WMoS2Se2 (space group P3m1), -2% biaxial strain in the (0001) plane by GFN1-xTB (tight binding) (remark: without LO-TO splitting) -> ω_max(Γ) 429 cm⁻¹
trigonal PbHgSeTe (space group P3m1) by PET-OMat-S (machine-learned potential) (remark: without LO-TO splitting) -> ω_max(Γ) 135 cm⁻¹
CuBiO2 (space group P4mm) by SevenNet-l3i5 (machine-learned potential) (remark: without LO-TO splitting) -> ω_max(Γ) 346 cm⁻¹
2H-gallium antimonide, uniaxial strain ∥ [11-20]: -1% by SevenNet-0 (machine-learned potential) (remark: without LO-TO splitting) -> ω_max(Γ) 184 cm⁻¹; vs lab value: GaSb (F-43m): highest zone-centre phonon = 226 cm⁻¹ (by Raman scattering, on a bulk sample)
monoclinic H2CdSiO4 (space group Pm) by MACE-MPA-0 (machine-learned potential) (remark: without LO-TO splitting) -> ω_max(Γ) 2894 cm⁻¹
orthorhombic MgSb2O5 (space group Cmcm) by MACE-MPA-0 (machine-learned potential) (remark: without LO-TO splitting) -> ω_max(Γ) 611 cm⁻¹
tetragonal MgAlCH (space group P4/mmm), uniaxial strain ∥ [110]: -1.5% by SevenNet-0 (machine-learned potential) (remark: doubtful: it relaxed to a cell whose proportions differ from the given one's by over 8%; without LO-TO splitting) -> ω_max(Γ) 1186 cm⁻¹
Na3As-type rubidium arsenide by GGA-PBE (remark: without LO-TO splitting) -> ω_max(Γ) 94 cm⁻¹
scheelite-type NaO4I by GGA-PBEsol (remark: without LO-TO splitting) -> ω_max(Γ) 812 cm⁻¹; vs lab value: highest zone-centre phonon = 847.3 cm⁻¹ (powder, 293 K, Raman)
rhombohedral MoRe3S4Te4 (space group R3m) by SevenNet-l3i5 (machine-learned potential) (remark: without LO-TO splitting) -> ω_max(Γ) 411 cm⁻¹
tetragonal MgSn5O6 (space group P4mm) by SevenNet-0+D3(BJ) (machine-learned potential) (remark: without LO-TO splitting) -> ω_max(Γ) 590 cm⁻¹
orthorhombic NaLaZr2O6 (space group Imm2), biaxial ε_∥ = +1.2%, (001) plane by SevenNet-0 (machine-learned potential) (remark: without LO-TO splitting) -> ω_max(Γ) 737 cm⁻¹
rhombohedral Ag2Li3Cl4Br (space group R3m) by MACE-MPA-0 (machine-learned potential) (remark: without LO-TO splitting) -> ω_max(Γ) 397 cm⁻¹
HoAs (space group Fm-3m) by GGA-PBE (remark: without LO-TO splitting) -> ω_max(Γ) 156 cm⁻¹
Sr2TiMnO6 (space group P4/mmm) by PET-OMat-S (machine-learned potential) (remark: not the ground state; without LO-TO splitting) -> ω_max(Γ) 656 cm⁻¹
trigonal Al3As2P (space group P3m1) by GGA-PBE (remark: without LO-TO splitting) -> ω_max(Γ) 418 cm⁻¹